Simulation summary

DFT-LDA run on NbRu2V [P4/mmm, no. 123] finished: formation energy per atom = -0.11 eV atom⁻¹
DFT-LDA run on PbSc3 [P63/mmc, no. 194] (remark: doubtful: it includes the strain energy of another functional's geometry) finished: formation energy per atom = -0.34 eV atom⁻¹
GGA-PBEsol run on ε-Ag3Sn [Pmmn] finished: formation energy per atom = -0.05 eV atom⁻¹; vs lab value: formation enthalpy -18.76 kJ/mol, or -0.04862 eV/atom (298.15 K, solid-state EMF at 327-427 K)
revTPSS run on SnGe4 [R3m] (remark: doubtful: it includes the strain energy of another functional's geometry) finished: formation energy per atom = 0.04 eV atom⁻¹
vdW-DF-cx run on CaCu5-type Pt5Sr finished: formation energy per atom = -0.50 eV atom⁻¹
r²SCAN+SOC run on CsNa2SSbSe3 [Cm, no. 8] finished: formation energy per atom = -0.97 eV atom⁻¹
GGA-PBEsol run on Sc2InN3 [P21/m] finished: formation energy per atom = -1.31 eV atom⁻¹
WC run on GaInN4Sc2 [Pm, no. 6] finished: formation energy per atom = -1.19 eV atom⁻¹